DFT results

formula; symmetry; observed; functional; remark; formation energy from the elements [eV per atom]
iron platinum; Amm2; FePt (P4/mmm): formation enthalpy = -45.9 kJ/mol (give or take 0.02); r2SCAN+rVV10; doubtful: it includes the strain energy of another functional's geometry; -0.23
Na2Tl3Br5; C2/m; -; rev-vdW-DF2; doubtful: it includes the strain energy of another functional's geometry; -1.38
FeGa2Te4; P-42m; -; HSE06 hybrid DFT; not the ground state; -0.43
In4Al2N3Sb3; P3m1; -; HSE06 hybrid DFT; doubtful: it includes the strain energy of another functional's geometry; 0.14
CsAu3Te2; P-3m1; -; HSE06 hybrid DFT; doubtful: two programs disagree under PBEsol; -0.49
Y3Sc5O4; C2; -; DFT-LDA; doubtful: it includes the strain energy of another functional's geometry; -2.22
Cd3Ga3Sb3SeS2; Cm; -; BEEF-vdW; -; -0.41
SnHf4O9; C2; -; GGA-PBEsol; -; -3.02
Cd4S3Se; Cm; -; GGA-PBEsol; -; -0.62
KLi2SbS4; I-42m; -; HSE06 hybrid DFT; -; -0.97
Mg2CdSc6Zn3; Cmmm; -; HSE06 hybrid DFT; -; -0.27
V2Cr2Mo; Amm2; -; r2SCAN meta-GGA; -; 0.03
Sc2Mn3Ir; R-3m; -; mBEEF; doubtful: it includes the strain energy of another functional's geometry; -0.22
MnRh2Al3; P4/mmm; -; r2SCAN meta-GGA; -; -0.87
Pt3Au; P4/mmm; -; r2SCAN meta-GGA; -; 0.05
SnSTe; P63mc; -; SCAN+rVV10; -; -0.19
alpha-WB; I41/amd; formation enthalpy = -17 kcal/mol (298 K); GGA-PBEsol; -; -0.43
lanthanum zirconate; C2/m; La2Zr2O7 (Fd-3m): formation enthalpy = -4102 kJ/mol, or -3.865 eV/atom (powder, 298 K, high-temperature oxide melt drop solution calorimetry); OFR2; doubtful: it includes the strain energy of another functional's geometry; -3.49
CaSnWO6; P312; -; DFT-LDA; -; -2.57
SiSbH; R3m; -; r2SCAN+D3(BJ); -; 0.16
Zr2PtPdAl2; P-6m2; -; r2SCAN meta-GGA; -; -0.89
IrRh7; Fm-3m; -; PET-MAD-S 1.6 (machine-learned potential); -; 0.00
La6Tl4AlGa; C2/m; -; HSE06 hybrid DFT; -; -0.53
Ru2AlSi; Fm-3m; -; r2SCAN meta-GGA; -; -0.76
HfSe; P-6m2; -; r2SCAN meta-GGA; -; -1.33
Zr2PdN; P6_3/mmc; -; vdW-DF-cx; doubtful: it includes the strain energy of another functional's geometry; -1.30
Au2Ag8InSn; Cm; -; GGA-PBEsol; -; -0.03
CsTlPb2Cl6; R3; -; r2SCAN meta-GGA; -; -1.54
VSiC2; R3m; -; RPA@r2SCAN; -; 0.09
C40 titanium disilicide; -; TiSi2 (Fddd): formation enthalpy = -171 kJ/mol (solute-solvent drop calorimetry); DFT-LDA; -; -0.65
BeCd3S2Se2; R3m; -; r2SCAN meta-GGA; -; -0.79
Rb2PoCl6; Fm-3m; -; PBEsol+SOC; -; -1.35